crystal, space group, case, measured, theory, remark, result
RuSn2, I4/mcm, uniaxial [100] strain of -1.6%, unstrained RuSn2 (I4/mcm): volume 19.37 Å³/atom (diffraction), r2SCAN, -, volume 19.5 Å³ per atom
Pb2Sn2S3Te, Pmm2, "-3.6% uniaxial strain along [100], other dimensions held", -, PET-OMat-S (machine-learned potential), -, "strain energy Es 8.081 meV/atom; uniaxial stress (+ tensile, − compressive) -2.609 GPa"
BaCeMn2O6, P4/mmm, -, -, MACE-MPA-0 (machine-learned potential), without LO-TO splitting, highest phonon wavenumber at q = 0 (without LO–TO splitting) 462 cm-1
C8H6Se2, P2_1/c, -, -, MGGAC, doubtful, electron effective mass 2.53 mₑ